Simulation summary

DFT (PBE) run on cubic CuGa4 [Im-3m, no. 229] finished: volume = 19.3 Å³ per atom
DFT (PBE) run on orthorhombic GaScInN3 [Imm2, no. 44] finished: volume = 11.6 Å³ per atom
DFT (PBEsol) run on Ru5Pt3 [P-6m2], +1% biaxial strain in the (0001) plane finished: volume = 14.2 Å³ per atom
MACE-MPA-0 (machine-learned potential) run on monoclinic Ta3NbN4O4 [Cm, no. 8], +2% (001) biaxial strain finished: volume = 14.3 Å³ per atom
r²SCAN+D3(BJ) run on Sn2Pt2S7Se [Cm], +1.5% uniaxial strain along [100] finished: volume = 21.9 Å³ per atom
GFN1-xTB (tight binding) run on rhombohedral Ga5P4As [R3m, no. 160], uniaxially strained by +1.6% along [1-100] finished: volume = 23.0 Å³ per atom
SevenNet-0 (machine-learned potential) run on Ta2Nb2ZrMoN6 [P-6] finished: volume = 12.0 Å³ per atom
DFT (PBE) run on NiAs-type molybdenum mononitride [P63/mmc, no. 194] finished: volume = 10.0 Å³ per atom; vs experiment: MoN (P63mc): volume = 10.01 Å³/atom (diffraction)
DFT (PBE) run on C15 ZrIr2 finished: volume = 17.1 Å³ per atom; vs experiment: volume = 16.61 Å³/atom (diffraction)
DFT (PBE) run on orthorhombic SrBi [Cmcm, no. 63] finished: volume = 37.8 Å³ per atom
DFT-LDA run on orthorhombic TiOHCl [Pmm2, no. 25], -1.6% (001) biaxial strain (remark: doubtful) finished: volume = 10.9 Å³ per atom
PET-OMat-S (machine-learned potential) run on orthorhombic In3PAs2 [Imm2, no. 44] finished: volume = 28.5 Å³ per atom
DFT (PBEsol) run on NbV [Pm-3m] finished: volume = 15.3 Å³ per atom
DFT (PBEsol) run on PtAu [Pm-3m] finished: volume = 16.0 Å³ per atom
r2SCAN meta-GGA run on AuAgSn3 [C2] finished: volume = 23.8 Å³ per atom
rev-vdW-DF2 run on hexagonal TaSe2 (tantalum(IV) selenide) [P63/mmc, no. 194] finished: volume = 22.5 Å³ per atom; vs experiment: volume = 21.58 Å³/atom (diffraction)
PET-OMat-S (machine-learned potential) run on rhombohedral LaNdH6 [R-3m, no. 166] finished: volume = 10.4 Å³ per atom
DFT (PBE) run on L10 TiRh, +1.2% (001) biaxial strain finished: volume = 15.1 Å³ per atom; vs experiment: unstrained TiRh (P4/mmm): volume = 14.95 Å³/atom (diffraction)
PET-MAD-S 1.6 (machine-learned potential) run on Sc3Y2N5 [I4/mmm] finished: volume = 12.8 Å³ per atom
DFT (PBEsol) run on monoclinic FePd3B4 [Pm, no. 6] finished: volume = 9.6 Å³ per atom
DFT (PBE) run on PtPdSi2 [Pmn21], +2.4% biaxial strain in the (100) plane finished: volume = 15.5 Å³ per atom
DFT (PBEsol) run on PbAl2ZrO6 [P4/mmm] finished: volume = 10.2 Å³ per atom
DFT (PBE) run on akimotoite (MgSiO3) [R-3] finished: volume = 9.0 Å³ per atom; vs experiment: volume = 8.75 Å³/atom (diffraction)
SevenNet-l3i5 (machine-learned potential) run on β-plumbic oxide [P42/mnm, no. 136], uniaxially strained by -3% along [001] finished: volume = 14.6 Å³ per atom; vs experiment: unstrained PbO2 (P42/mnm): volume = 13.88 Å³/atom (diffraction)
MACE-MPA-0 (machine-learned potential) run on orthorhombic Ti2NbVO8 [Cmm2, no. 35], uniaxially strained by +1.2% along [010] finished: volume = 11.3 Å³ per atom
DFT (PBEsol) run on cubic Na2PtI6 [Fm-3m, no. 225] finished: volume = 36.2 Å³ per atom
DFT (PBE) run on monoclinic Zn6S5Te [Cm, no. 8], uniaxially strained by +1% along [100] finished: volume = 21.7 Å³ per atom
PET-MAD-S 1.6 (machine-learned potential) run on SrMgOS [R3m], at 16 GPa finished: volume = 15.1 Å³ per atom
MACE-MPA-0 (machine-learned potential) run on rhombohedral Cs3RbClI3 [R-3m, no. 166], -1% (10-10) biaxial strain finished: volume = 45.9 Å³ per atom
PET-OMAD-S (machine-learned potential) run on rhombohedral BiTe3 [R3m, no. 160] finished: volume = 30.9 Å³ per atom
DFT (PBE) run on monoclinic BeZn3Te4 [Cm, no. 8], ordering with Cm symmetry, 46% of pairs unlike finished: volume = 27.5 Å³ per atom
DFT (PBE) run on orthorhombic Ga2Al3P2As3 [Imm2, no. 44], -2% (100) biaxial strain finished: volume = 21.8 Å³ per atom